First-principles data

Compound  Space group  System  Functional  Remark  Result  experiment
AuCd-type IrMo  -  -1% uniaxial strain parallel to [010]  DFT (PBEsol)  -  calculated energy gap 0.00 eV  unstrained IrMo (Pmma): band gap 0 eV (a metal, no gap)
hcp Co  No. 194  under uniaxial strain of +2% in the [0001] direction, other dimensions fixed  DFT (PBEsol)  -  mean nearest-neighbor separation 2.453 Å; shortest Co nearest-neighbour distance 2.453 Å; longest Co–neighbour distance in the first coordination sphere 2.468 Å  -
L12 MnPt<sub>3</sub>  No. 221  in the Pt<sub>3</sub>Zn lattice  DFT (PBE)  -  bulk modulus K 215 GPa  -
Ca<sub>2</sub>F<sub>8</sub>GeSn  No. 99  -  PBE0@PBE  -  calculated energy gap 5.54 eV  -
3R-MoS2  R3m  +0.5% biaxial strain in the (0001) plane  non-SCC DFTB+LJ (tight binding)  -  orientationally averaged effective hole mass (harmonic average) 0.627 m_e  unstrained MoS2 (2H, P63/mmc): hole mass 0.8 m_e (in the basal plane, 20 K, ARPES)
GaHg<sub>2</sub>K  No. 216  -  WC  -  wavenumber of the lowest-lying optical phonon at the Brillouin zone centre (negative if imaginary) 56.51 cm⁻¹  -
RbNaLi2O2  Pmn21  -  r2SCAN meta-GGA  -  conduction-band effective mass 0.49 m_e  -
GeNiPdSi  No. 31  (100) biaxial strain, ε = -1%  r2SCAN meta-GGA  -  N(E) within ~0.2 eV of E<sub>F</sub> 0.303 states/eV per atom; E<sub>strain</sub> 0.330 meV per atom; mean in-plane normal stress in the tension-positive convention -0.170 GPa  -
HfSSe<sub>3</sub>Sn  -  free-standing 2D crystal  HSEsol  doubtful: the step to a band edge, which was taken from another method's bands, may not hold here  electron affinity χ 6.20 eV  -
S<sub>2</sub>Se<sub>2</sub>SnZr  -  free-standing 2D crystal, uniaxially strained by +1% along a shortest lattice vector  LAK  -  calculated energy gap 0.27 eV  -
GeIr<sub>2</sub>Si  No. 31  -3% uniaxial strain parallel to [100]  r2SCAN meta-GGA  -  N(E) within ~0.2 eV of E<sub>F</sub> 0.385 states/eV per atom  -
MoSe<sub>2</sub>  -  free-standing 2D crystal  HSE06 hybrid DFT  -  calculated minimum direct band gap 1.896 eV  -
As<sub>3</sub>Ga<sub>5</sub>InP<sub>3</sub>  No. 8  -2.25% (001) biaxial strain, out-of-plane dimension fixed  DFT (PBEsol)  -  orientationally averaged effective hole mass (harmonic average) 0.186 m_e; E<sub>strain</sub> 13.29 meV per atom; mean in-plane normal stress in the tension-positive convention -4.333 GPa  -
α-cristobalite O<sub>2</sub>Si  No. 92  -0.5% uniaxial strain parallel to [001]  MACE-MPA-0+D3(BJ) (machine-learned potential)  -  E<sub>strain</sub> 0.056 meV per atom; longitudinal stress in uniaxial tension (+) or compression (−) -0.268 GPa  -
B1 CsI  -  +3% (001) biaxial strain, out-of-plane dimension fixed  DFT (PBE)  -  orientationally averaged effective hole mass (harmonic average) 1.302 m_e  -
GeIr<sub>3</sub>PtSi<sub>3</sub>  No. 6  -  PET-OMat-S (machine-learned potential)  -  bulk modulus K 190 GPa  -
AlGaO<sub>6</sub>Sc<sub>2</sub>  No. 146  +3.6% (0001) biaxial strain, out-of-plane dimension fixed  DFT (PBE)  doubtful  longest O–neighbour distance in the first coordination sphere 2.228 Å  -
AlN<sub>2</sub>Y  No. 156  -  PET-OMat-S+D3(BJ) (machine-learned potential)  without LO-TO splitting  highest optical phonon frequency at Γ 711 cm⁻¹  -
pyrargyrite Ag3SbS3  R3c  -2.4% biaxial strain in the (0001) plane  HSE06@PBE  -  calculated energy gap 1.10 eV  unstrained Ag3SbS3 (pyrargyrite, R3c): band gap 1.8 eV
O<sub>4</sub>SiTi  No. 65  -  DFT-LDA  -  speed of sound (shear waves, polycrystal) 5.970 km/s; θ<sub>D</sub> from elastic constants 952.9 K  -
O<sub>4</sub>Ru  No. 15  6 GPa  HSE06@PBE  -  calculated minimum direct band gap 3.498 eV  -
hcp Cd  -  (0001) biaxial strain, ε = +1%  AM05  -  average volume per atom 21.0 Å^3/atom  unstrained Cd (P63/mmc): volume 21.59 Å³/atom (diffraction)
Br<sub>4</sub>FeNa  No. 123  -  r2SCAN meta-GGA  -  volumetric mass density 3.161 g/cm³; mean nearest-neighbor separation 2.743 Å; a-axis lattice constant 5.011 Å; c-axis lattice parameter 8.335 Å; avg. NN distance at the Na site (8 neighbors) 3.909 Å  -
C<sub>2</sub>MoSi  No. 186  +1% uniaxial strain parallel to [0001]  PET-OMat-S (machine-learned potential)  -  E<sub>strain</sub> 1.108 meV per atom; longitudinal stress in uniaxial tension (+) or compression (−) 3.159 GPa  -